First-principles data

At the HSE level, α-PbO2-type germanium dioxide (No. 60) shows a lattice thermal conductivity (LTC) along the highest-LTC direction, HSE06-BTE, 300 K of 30.65 W/(m·K).
At the r²SCAN level, Sn5Te6 (No. 12) shows a modulus of elasticity in shear of 16 GPa and an E of 42 GPa.
According to r²SCAN, Ba3As4O12 (No. 229) has a magnetic moment per atom of 0.00 μ_B/atom.
At the r2SCAN+rVV10 level, alpha-BaAl2Ge2 shows a crystallographic density Dx of 4.69 g/cc, a decomposition energy (negative if stable) of -120 meV per atom, a cohesive energy of 4.07 eV atom⁻¹ and a density of states at the Fermi energy of 0.06 per eV per atom.
According to r²SCAN, Sr2CaMoO6 (No. 14) has a volume of 13.8 Å³/atom. Experiment gives it a volume of 13.79 Å³/atom (diffraction).
At the Boltzmann equation in r2SCAN level, Mg4TiN4 (No. 2) shows a ratio of coherence conductivity κc to total lattice thermal conductivity κL at 300 K (BTE with the r2SCAN functional) of 4.65 %, a ratio of maximum to minimum directional lattice thermal conductivity at 300 K from the Boltzmann transport equation with the r2SCAN functional of 1.23, a smallest eigenvalue of the κL tensor at 300 K (r2SCAN-BTE) of 11.86 W/(m·K), a mean phonon Γ/ω at 300 K (r2SCAN BTE) of 1.14 % and an average κL at 300 K (BTE, r2SCAN) of 12.94 W/(m·K).
According to r²SCAN, Ba2ZnSi3 (No. 69) has a B0 of 57 GPa.
At the GGA-PBEsol level, HfNb3C4 (No. 12) shows a resistivity of a square wire of width 8 nm at 300 K of 32.2 μΩ cm.